How well do first-principles methods describe γ-CuCl?

Highest zone-center phonon (calculated without LO-TO splitting). Measurements give 166 cm⁻¹ (4.2 K, inelastic neutron scattering) and 173 cm⁻¹ (single crystal, 80 K, Raman). Calculations give 190 cm⁻¹ with LDA, 133.2 cm⁻¹ with PBE, 188.9 cm⁻¹ with PET-OMAD-S+D3(BJ) (machine-learned potential), 174 cm⁻¹ with HSE06+D3, 170 cm⁻¹ with HSEsol, 154 cm⁻¹ with AM05, 203.2 cm⁻¹ with CHGNet 0.3.0+D3(BJ) (machine-learned potential), 146 cm⁻¹ with HSE06, 168 cm⁻¹ with PBEsol, 147 cm⁻¹ with PBE0, 156 cm⁻¹ with r²SCAN, 161 cm⁻¹ with PBE+D3, 168 cm⁻¹ with r²SCAN+D3 and 145 cm⁻¹ with r²SCAN-L.

Transverse speed of sound. In the lab it is 1.456 km/s (zincblende, Hill average from single-crystal stiffnesses, ultrasonic pulse). Calculations give 1.242 km/s with rev-vdW-DF2, 1.23 km/s with PET-OMAD-S+D3(BJ) (machine-learned potential), 1.423 km/s with rSCAN, 1.527 km/s with PBEsol, 1.47 km/s with r²SCAN, 1.399 km/s with LDA, 1.592 km/s with PBE, 1.735 km/s with PBE+U, 1.518 km/s with PET-MAD-S 1.6 (machine-learned potential), 1.792 km/s with GFN1-xTB (tight binding), 1.539 km/s with PET-OMat-S (machine-learned potential), 1.115 km/s with revTPSS, 1.51 km/s with MACE-MPA-0 (machine-learned potential) and 1.704 km/s with SevenNet-0 (machine-learned potential).

Longitudinal speed of sound. In the lab it is 3.512 km/s (zincblende, Hill average from single-crystal stiffnesses, ultrasonic pulse). Calculations give 3.924 km/s with PBE, 3.898 km/s with rev-vdW-DF2, 3.951 km/s with PET-OMat-S (machine-learned potential), 3.455 km/s with MACE-MPA-0 (machine-learned potential), 4.171 km/s with PBEsol, 4.425 km/s with LDA, 3.778 km/s with PBE+U, 3.94 km/s with PW91, 4.038 km/s with rSCAN, 4.023 km/s with r²SCAN, 4.148 km/s with PET-OMAD-S+D3(BJ) (machine-learned potential), 4.411 km/s with GFN1-xTB (tight binding), 4.312 km/s with SevenNet-0 (machine-learned potential) and 4.151 km/s with PET-MAD-S 1.6 (machine-learned potential).

Electron mass. Measurements give 0.5 m_e (quoted handbook value), 0.41 m_e and 0.43 m_e. Calculations give 0.173 m_e with LDA, 0.224 m_e with AM05, 0.203 m_e with PBEsol, 0.275 m_e with r²SCAN+D3(BJ), 0.224 m_e with revTPSS, 0.205 m_e with PBEsol+D3(BJ), 0.273 m_e with r²SCAN, 0.304 m_e with PBE+U, 0.406 m_e with GFN1-xTB (tight binding), 0.299 m_e with GLLB-SC, 0.217 m_e with PBE and 0.29 m_e with r²SCAN+rVV10.